crystal; symmetry; case; method; remark; result; experiment
Ag1 Zr2; I4/mmm; +1.5% equibiaxial strain in (001); PBEsol; -; volume 20.7 Å³/atom; unstrained Ag1 Zr2 (I4/mmm): volume = 21.08 Å³/atom (diffraction)
rock salt LiH; -; -; PBE; -; K0 36 GPa; bulk modulus = 31.4 GPa (polycrystal, 298 K, 6Li isotope, adiabatic, ultrasound)
Pd1 Se1; P6₃/mmc; -; SevenNet-l3i5 (machine-learned potential); -; volume 19.0 Å³/atom; Pd1 Se1 (P42/mbc): volume = 19.50 Å³/atom (153 K, diffraction)
C2 Si1 Ti1; P4̄m2; -; PBE; -; CBM effective mass 0.50 mₑ; -
Ni1 Ti1; Cmcm; cell parameters taken from ZrNi; r2SCAN; -; "DOS within ~0.2 eV of EF 0.815 states/eV per atom; average Fermi velocity 2.409 10⁵ m/s; unscreened plasma energy averaged over polarisation directions 3.017 eV; direction-averaged resistivity scaling figure of merit (ρ0λ) 15.81 10⁻¹⁶ Ω m²"; -
Ag1 Al1 O2; P6₃/mmc; P = 4 GPa; HSE06@PBE; doubtful: the step to a band edge, which was taken from another method's bands, may not hold here; calculated direct band gap 4.040 eV; -
Ge2 Si2 Ta1 W1; P4mm; -; r2SCAN; -; wavenumber of the lowest-lying optical phonon at the Brillouin zone centre (negative if imaginary) 129.4 1/cm; -
Cs₂AgBiCl₆ double perovskite; Fm3̄m; -; PBEsol; -; orientationally averaged effective hole mass (harmonic average) 0.393 mₑ; -
Ti₂CGa MAX phase; -; -; PET-OMat-S (machine-learned potential); -; volume 13.8 Å³/atom; -
Mg1 Pd1; Pm3̄m; cell parameters taken from PdIn; PBE; -; "DOS within ~0.2 eV of EF 0.432 states/eV per atom; average Fermi velocity 6.481 10⁵ m/s; unscreened plasma energy averaged over polarisation directions 7.391 eV; direction-averaged resistivity scaling figure of merit (ρ0λ) 8.534 10⁻¹⁶ Ω m²"; -
Ir1 Nb1 Pt1 Ru1; P4mm; -; PBEsol; -; "direction-averaged resistivity scaling figure of merit (ρ0λ) 9.404 10⁻¹⁶ Ω m²; bulk resistivity × MFP, basal plane 7.299 10⁻¹⁶ Ω m²; c-axis resistivity scaling figure of merit (ρ0λ) 22.22 10⁻¹⁶ Ω m²; Poisson's ratio (Voigt–Reuss–Hill average) 0.317; polycrystalline P-wave velocity 5.240 km/s; transverse wave speed cT in a polycrystalline solid 2.711 km/s"; -
HfRh3; Pm-3m; -3.6% biaxial strain in the (001) plane, other dimensions held; WC; -; calculated band-gap energy 0.00 eV; unstrained HfRh3 (Cu3Au type, Pm-3m): band gap = 0 eV (a metal, no gap)
MgSiO₃ ilmenite; -; P = 3 GPa; BLYP; doubtful; orientationally averaged effective hole mass (harmonic average) 2.563 mₑ; -
ZrW2; Fd-3m; -; PBEsol; -; intrinsic resistivity at 300 K 11.5 micro-ohm cm; -
rock-salt NaCl; Fm-3m; at 8 GPa; PBEsol; -; "lattice parameter a 5.248 angstrom; mass density 2.686 g/cc; ⟨dNN⟩ 2.624 angstrom; shortest Na–neighbor distance in the first coordination shell 2.624 angstrom; maximum first-shell bond length around sodium 2.624 angstrom; dilatation ΔV/V -17.22 %"; "NaCl (cubic, Fm-3m) at ambient pressure: a = 5.64 Å; NaCl (face-centred cubic, Fm-3m) at ambient pressure: density = 2.16 g/cm³"
Pd2 V1; Immm; -; PBEsol; -; enthalpy of formation -0.31 eV atom⁻¹; -
cubic GaP; -; -; PBEsol; -; volume 20.1 Å³/atom; volume = 20.24 Å³/atom (diffraction)
Cu2 La1; P6/mmm; P = 7.5 GPa; optB88-vdW; -; wavenumber of the lowest-lying optical phonon at the Brillouin zone centre (negative if imaginary) 143.2 1/cm; -
ringwoodite (Mg₂SiO₄); -; +2.4% strain along [001], no Poisson relaxation; rigid-ion Morse (force field); -; "elastic strain energy 4.774 meV atom⁻¹; σ (uniaxial, tension positive) 6.300 GPa"; -
L10 TiGa; -; -; PW91; -; volume 15.8 Å³/atom; -
rock salt SnSe; Fm3̄m; -; PBEsol; doubtful; Gruneisen gamma at room temperature 2.353; -
Heusler TiCu₂In; Fm3̄m; -; PBEsol; -; "DOS within ~0.2 eV of EF 0.482 states/eV per atom; average Fermi velocity 4.435 10⁵ m/s; arithmetic mean of the Voigt and Reuss shear moduli 52.13 GPa; E_Hill 138.6 GPa; C11 165.0 GPa; C12 120.8 GPa"; -
Hg1 Se2 Zn1; P3m1; -; PBEsol; -; "C44 16.89 GPa; Poisson's ratio (Voigt–Reuss–Hill average) 0.347; polycrystalline P-wave velocity 3.429 km/s; transverse wave speed cT in a polycrystalline solid 1.658 km/s; Debye temperature from elastic wave velocities 188.3 K"; -
fluorite-type AuGa₂; -; +3% strain along [001], no Poisson relaxation; PBE; -; "DOS within ~0.2 eV of EF 0.339 states/eV per atom; average Fermi velocity 10.94 10⁵ m/s; elastic strain energy 3.242 meV atom⁻¹; σ (uniaxial, tension positive) 2.280 GPa"; -
cubic AlP; -; -1% uniaxial deformation along [111]; GW (G0W0@PBE); -; calculated band-gap energy 2.23 eV; unstrained AlP (F-43m): band gap = 2.42 eV (298 K)
full-Heusler TiNi₂Sn; -; P = 2 GPa; PBEsol; -; K0 183 GPa; -
rock salt RbCl; Fm3̄m; P = 2 GPa; PBEsol; -; "arithmetic mean of the Voigt and Reuss shear moduli 9.54 GPa; E_Hill 25.53 GPa; C11 63.41 GPa; C12 7.74 GPa; C44 3.73 GPa"; "RbCl (Fm-3m) at ambient pressure: Young's modulus = 19 GPa (polycrystal, 298 K); RbCl (cubic, Fm-3m) at ambient pressure: shear modulus = 7.5 GPa (polycrystal, 293 K); RbCl (rock salt, Fm-3m) at ambient pressure: C11 = 36.3 GPa (single crystal), C12 = 6.1 GPa (single crystal), C44 = 4.75 GPa (single crystal)"
NbW2CN2; P-6m2; -; PBEsol; without LO-TO splitting; ω_max(Γ) 703 1/cm; -
B1 Ga1 N1 P1; P3m1; +3.6% equibiaxial strain in (0001); PBE; -; volume 12.9 Å³/atom; -
rock salt TaC; -; -; LDA (VWN); -; "DOS within ~0.2 eV of EF 0.311 states/eV per atom; average Fermi velocity 9.693 10⁵ m/s"; -
RuTe2; Pa-3; -; PBEsol; -; "mass density 9.131 g/cc; ⟨dNN⟩ 2.637 angstrom; lattice parameter a 6.376 angstrom; avg. NN distance at the Te site (4 neighbors) 2.686 angstrom"; density = 9.066 g/cm³ (pyrite), a = 6.36 Å (C2 (pyrite type))
B2 AuZn; Pm3̄m; P = 20 GPa; PBE; -; volume 14.4 Å³/atom; AuZn (Pm-3m) at ambient pressure: volume = 16.23 Å³/atom (diffraction)